Calculations on Ba2SnPbO6 (#123) with MACE-MPA-0 (machine-learned potential) (remark: without LO-TO splitting) yield a highest-frequency Γ mode without LO–TO splitting of 608 cm-1.

Calculations on tetragonal BaTiO3 (P4mm) (-0.75% biaxial strain in the (001) plane) with rigid-ion Morse (force field) (remark: doubtful; without LO-TO splitting) yield a highest-frequency Γ mode without LO–TO splitting of 652 cm-1. In the lab, unstrained BaTiO3 (tetragonal perovskite, P4mm) shows a highest zone-centre phonon of 520 cm⁻¹ (powder, 300 K, Raman spectroscopy).

Calculations on t-Te (+0.8% biaxial strain in the (0001) plane) with PBE+D3 (remark: without LO-TO splitting) yield a highest-frequency Γ mode without LO–TO splitting of 127 cm-1. Measurements on unstrained Te (P3221) find a highest zone-centre phonon of 142 cm⁻¹ (Raman).

Calculations on AlIn2GaO6 (R3) with MACE-MPA-0+D3(BJ) (machine-learned potential) (remark: without LO-TO splitting) yield a highest-frequency Γ mode without LO–TO splitting of 650 cm-1.

Calculations on Nb2VRe (#10) (+2% uniaxial strain along [010]) with GGA-PBEsol (remark: without LO-TO splitting) yield a highest-frequency Γ mode without LO–TO splitting of 284 cm-1.

With SevenNet-l3i5 (machine-learned potential), we obtain for CeLaTa2Se2 (P4mm) (remark: without LO-TO splitting) a highest-frequency Γ mode without LO–TO splitting of 180 cm-1.

With vdW-DF, we obtain for BN (#187) (+4.5% biaxial strain in the (0001) plane, other dimensions held) (remark: without LO-TO splitting) a highest-frequency Γ mode without LO–TO splitting of 1117 cm-1. When unstrained BN (hexagonal, AA' stacking, P63/mmc) is measured, the highest zone-centre phonon is 1366 cm⁻¹ (Raman spectroscopy).

Calculations on HfSnS2Se2 (#156) (-1.5% uniaxial strain along [11-20]) with rVV10 (remark: without LO-TO splitting) yield a highest-frequency Γ mode without LO–TO splitting of 310 cm-1.